Q: What does r2SCAN+D3(BJ) give for PNbS4 [Cm] (remark: doubtful)?
A: The electron effective mass m* is 0.67 m₀.

Experimentally, NbRu (P4/mmm) at ambient pressure has a = 3, c = 3.38 Å (diffraction).
Q: What does DFT-PBEsol give for tetragonal NbRu (at 15 GPa)?
A: The length of lattice vector a is 2.976 Å, the unit-cell edge length c is 3.306 Å, the density is 11.00 g/cm^3, the average nearest-neighbor distance ⟨dNN⟩ is 2.676 Å, the minimum distance from Ru to its nearest neighbors is 2.676 Å and the first-shell Ru bond distance (max.) is 3.306 Å.

Q: What does DFT-PBE give for LaYPt₄Ga₄ [P4mm] (ε_biax = +2% in the (001) plane) (remark: doubtful: it includes the strain energy of another functional's geometry)?
A: The strain energy per atom is -2.353 meV per atom.

Measurements on YAlO3 (perovskite, Pnma) find a formation enthalpy of -1813.4 kJ/mol (298 K).
Task: estimate the LAK result for YAlO3 [R-3c] (remark: doubtful: it includes the strain energy of another functional's geometry).
Answer: formation energy per atom -3.6 eV/atom